Simulation summary

1. rhombohedral B2 Ga1 O6 Y1 (space group R-3), temperature: 300, grain: 20, mass of: Ga, mass: 27.0: Boltzmann equation in r2SCAN, with Ga's mass set to 27 share of the lattice thermal conductivity that is tunnelling between modes at 300 K by the Boltzmann equation in r2SCAN, with one element's mass changed 3.58 %, share of the heat-carrying phonons' scattering that is by four-phonon collisions at 300 K by the Boltzmann equation in r2SCAN, with one element's mass changed 3.8 %, free path beyond which half of the heat is carried at 300 K by the Boltzmann equation in r2SCAN, with one element's mass changed 44.7 nm, lattice thermal conductivity along a at 300 K by the Boltzmann equation in r2SCAN, with one element's mass changed 10.87 W/(m K), lattice thermal conductivity along b at 300 K by the Boltzmann equation in r2SCAN, with one element's mass changed 10.87 W/(m K), lattice thermal conductivity along c at 300 K by the Boltzmann equation in r2SCAN, with one element's mass changed 9.45 W/(m K)
2. FeIn (space group P4/mmm), (201) surface: DFT-r2SCAN surface energy 0.71 J/m²
3. Li2LuCu2Te4 (space group R-3m), gap: HSE06, wavelength: 248, period: 100, width: 30, height: 200: Meep, on r2SCAN+D4 wire-grid extinction ratio at 248 nm 63.5 dB, wire-grid transmittance at 248 nm 30 %
4. orthorhombic zinc monoarsenide (space group Pbca), temperature: 300: DFT-PBEsol lattice thermal conductivity along c at 300 K by the Boltzmann equation in PBEsol 3.19 W/(m K); vs expt.: thermal conductivity 2 W/(m K) (295 K, total conductivity measured at 2-400 K)
5. OsSi (space group Pm-3m): a learned potential, harmonic, on a structure that the potential relaxed and DFT didn't lowest optical phonon at Γ (negative if imaginary) by a learned potential 245 cm⁻¹, highest phonon at Γ without the LO shift by a learned potential 245 cm⁻¹, lowest phonon among the waves that double the cell (negative if imaginary) by a learned potential 99 cm⁻¹, most imaginary phonon (negative, or 0 if there is none) by a learned potential 0 cm⁻¹, top of the phonon spectrum by a learned potential 515 cm⁻¹, mean phonon frequency by a learned potential 238 cm⁻¹
6. orthorhombic S4 Sc2 Sr1 (space group Pnma): r2SCAN+rVV10 formation energy -2.34 eV per atom
7. orthorhombic Ag1 Ba1 La1 O2 (space group Cmcm), carriers: holes: HSE06 with spin-orbit coupling where it matters, averaged at 300 K, over all directions mean hole mass in HSE06 0.33 mₑ
8. CoPt3 (space group Cmmm): DFT-r2SCAN density 18.38 g/cm³, energy above competing phases 25 meV/atom, cohesive energy 5.55 eV/atom, states at Fermi level 0.66 per eV per atom
9. triclinic Co1 O24 Ta9 (space group P1): r2SCAN+rVV10 density 8.80 g/cm³, energy above competing phases 29 meV/atom, cohesive energy 7.34 eV/atom
10. Cu15O8 (space group R-3m): DFT-r2SCAN width of the hyperbolic range of photon energy 0.00 eV, chroma C* 8, lightness L* 57, redness a* 0.00, yellowness b* -8, least plasma energy over polarisations 1.12 eV
11. tetragonal Co1 Ni1 Si2 Y1 (space group I-4m2): DFT-PBEsol volume 14.4 Å³ per atom
12. 2H-tungsten sulfoselenide (space group P63mc): r2SCAN+rVV10 formation energy -0.76 eV per atom
13. tetragonal Ag1 Ga1 Hg2 S4 (space group I-42m): DFT-r2SCAN bulk modulus 63 GPa
14. SrAuIn4 (space group Cmcm): DFT-r2SCAN formation energy -0.47 eV per atom
15. Cs2CdGeTe4 (space group C2): r2SCAN+rVV10 volume 40.9 Å³ per atom
16. monoclinic sodium antimonite (space group Cc): r2SCAN+rVV10 volume 15.2 Å³ per atom